DFT results

At the HSE06 level, Cd3SeI4 [P1] shows a calculated lowest direct bandgap of 2.99 eV, a density of 4.73 g/cm^3 and an energy relative to the most stable decomposition products of 34 meV atom⁻¹.

At the PBE level, BaAuSb [P63/mmc] shows an enthalpy of formation of -0.9 eV/atom.

According to HSEsol, BaMg4GeSb2 [P4/mmm] has an enthalpy of formation of -0.7 eV/atom.

According to r2SCAN+U, barium cobalt oxide (BaCoO2) [P3_121] has a volume of 17 Å³ per atom. Experiment gives BaCoO2 (P3121) a volume of 16.62 Å³/atom (diffraction).

According to r²SCAN, MgCu4Sn-type GdMgNi4 has a largest atomic magnetic moment of 7.10 μ_B, a volume magnetization μ0M of 0.88 T and a magnitude of the spin polarization at the Fermi level of 53 %.

According to r²SCAN, CsCa(CO3)F [P-62m] has a density of 3.70 g/cm^3, an energy relative to the most stable decomposition products of -28 meV atom⁻¹ and a cohesive energy (E_coh) of 5.44 eV/atom.

According to r2SCAN+rVV10, Ba10Tb6O15I8 [P2/m] has a volume of 28 Å³ per atom.

At the r2SCAN+rVV10 level, lanthanum magnesium ruthenium oxide (LaMg2RuO6) [C2/m] shows a density of 4.85 g/cm^3, an energy relative to the most stable decomposition products of 86 meV atom⁻¹ and a cohesive energy (E_coh) of 5.68 eV/atom.